Simulation summary

| compound | symmetry | case | functional | result | measured |
|---|---|---|---|---|---|
| w-BN | P63mc | +1.2% biaxial strain in the (0001) plane | HSE06 | computed minimum vertical band gap 9.746 eV | BN (hexagonal (layered), P63/mmc): smallest direct gap = 6.42 eV (film, 300 K, photocurrent excitation spectroscopy) |
| Sn₆C₅Ge | #156 | pressurized to 4 GPa | revTPSS | computed band-gap energy 0.00 eV | - |
| SrTi2SnO6 | Fm-3m | on the lattice of BaTi2SnO6 | PBE | computed band-gap energy 1.52 eV | - |
| B₂NAs | #6 | - | AM05 | density of electronic states g(E) within roughly 0.4 eV on either side of the Fermi level 0.123 states/eV per atom | - |
| HgCdSe₂ (mercury cadmium selenide) | #156 | pressurized to 2 GPa | PBE | cell length a 4.344 Å; unit-cell parameter c 7.097 Å; density 6.741 g/cm3; average distance from each atom to its closest neighbor 2.655 Å; d_min(Cd–first shell) 2.648 Å; largest Cd–ligand distance in the first coordination shell 2.653 Å | - |
| C14 HfAl2 | P63/mmc | +2% biaxial strain in the (0001) plane | PBEsol | atomic volume 17.5 Å³/atom | - |
| V3Zn2C | P4132 | - | PBE | magnetic moment per atom 0.00 μB per atom | - |
| 2H-SiC | #186 | from an initial WZ structure | PET-OMAD-S+D3(BJ) (machine-learned potential) | energy per atom referenced to the P3m1 structure 3.20 meV/atom | - |
| Sn₃PtS₈ (tin platinum sulfide) | #164 | - | LDA | computed band-gap energy 0.37 eV | - |
| V6BiSb | P-6m2 | - | PET-OMat-S (machine-learned potential) | atomic volume 16.1 Å³/atom | - |
| LaBiSc2O6 | P-3m1 | - | r2SCAN | formation enthalpy -3.08 eV atom⁻¹ | - |
| Ir-Co compound IrCo₃ | #187 | +1% (0001) biaxial strain | PBEsol | cell length a 2.607 Å; unit-cell parameter c 7.990 Å; density 13.03 g/cm3; average distance from each atom to its closest neighbor 2.465 Å; d_min(Co–first shell) 2.427 Å; largest Co–ligand distance in the first coordination shell 2.607 Å | - |